Crystal; Symmetry; Functional; Result; expt.
tetragonal Al₂GeTe; I4̄2d; r²SCAN; "shear modulus 33 GPa; E-modulus 82 GPa"; -
chalcopyrite InGaP2; I-42d; r²SCAN; calculated minimum direct energy gap 1.60 eV; InGaP2 (alloy, F-43m): band gap 1.9 eV (295 K)
monoclinic Al₂PtAgO₄; P2/m; r²SCAN; "shear modulus 92 GPa; E-modulus 238 GPa"; -
tetragonal ordered Hg₀.₇₅Cd₀.₂₅S; I4̄2m; r²SCAN+rVV10; calculated band-gap energy 0.2 eV; -